crystal  space group  case  method  result  expt.
rhombohedral CdRb2Se2O6  R-3m  S-on-Se substitution (SSe), 1/6 substitution  HSE06  lattice parameter a 5.748 angstrom; lattice constant c 19.91 angstrom; average bond length at the dopant site (3 nearest neighbors) 1.530 angstrom; relative variation of the volume per atom -1.109 %  -
monoclinic Sc4AsS2  P2_1/m  Si-on-As substitution (SiAs), 1/4 substitution  r2SCAN  lattice parameter a 3.701 angstrom; b-axis length 12.19 angstrom; lattice constant c 6.254 angstrom; average bond length at the dopant site (6 nearest neighbors) 2.774 angstrom; relative variation of the volume per atom 0.370 %  -
tetragonal Hf5Si4  P4_12_12  Sb-on-Si substitution (SbSi) (site 1 of 2), 1/16 substitution  r2SCAN  lattice parameter a 7.069 angstrom; lattice constant c 12.91 angstrom; average bond length at the dopant site (9 nearest neighbors) 2.849 angstrom; relative variation of the volume per atom 1.522 %  -
monoclinic Ni2WTiSi2  P2_1/m  Cu-on-Ni substitution (CuNi) (site 2 of 2), 1/8 substitution  r2SCAN  lattice parameter a 6.100 angstrom; b-axis length 3.618 angstrom; lattice constant c 6.951 angstrom; average bond length at the dopant site (4 nearest neighbors) 2.322 angstrom; relative variation of the volume per atom 0.520 %  -
Ba2Pd3AgIn4  C222  -  r2SCAN  lattice parameter a 6.933 angstrom; b-axis length 6.938 angstrom; lattice constant c 10.50 angstrom  -
Li2MnF5  C2/c  -  HSE06  lattice parameter a 10.00 angstrom; b-axis length 4.963 angstrom; lattice constant c 7.438 angstrom  a = 10.016, b = 4.948, c = 7.408 Å (on the paper's own axes)
monoclinic ReSrO3  C2/m  -  r2SCAN  lattice parameter a 12.71 angstrom; b-axis length 5.759 angstrom; lattice constant c 4.300 angstrom; calculated density 6.984 g/cm³; avg. NN distance rNN 2.019 angstrom; β angle of the conventional unit cell 103.4 deg  -
Nb4AlC3  P63/mmc  -  r2SCAN  lattice parameter a 3.140 angstrom; lattice constant c 24.29 angstrom  a = 3.13, c = 24.12 Å
tetragonal triiron aluminide  P4/mmm  Ni-on-Fe substitution (NiFe) (next to 2 Al and 12 Fe), 1/24 substitution  r2SCAN  lattice parameter a 3.026 angstrom; lattice constant c 5.331 angstrom; average bond length at the dopant site (14 nearest neighbors) 2.670 angstrom; relative variation of the volume per atom 0.028 %  -
rhombohedral CuSc4YS8  R3m  As-on-S substitution (AsS) (next to 1 Cu and 3 Sc), 1/16 substitution  r2SCAN  lattice parameter a 7.502 angstrom; lattice constant c 18.96 angstrom; average bond length at the dopant site (4 nearest neighbors) 2.629 angstrom; relative variation of the volume per atom 0.726 %  -
monoclinic AlBAs2  Cm  Hg-on-B substitution (HgB) (site 3 of 3), 1/8 substitution  r2SCAN  lattice parameter a 13.21 angstrom; b-axis length 7.483 angstrom; lattice constant c 6.475 angstrom; average bond length at the dopant site (4 nearest neighbors) 2.587 angstrom; relative variation of the volume per atom 3.623 %  -
Zn8S7Se  P-4m2  Cd substituting for Zn (site 2 of 4), 6.25% Cd  HSE06  lattice parameter a 3.881 angstrom; lattice constant c 21.94 angstrom; average bond length at the dopant site (4 nearest neighbors) 2.513 angstrom; relative variation of the volume per atom 1.564 %  -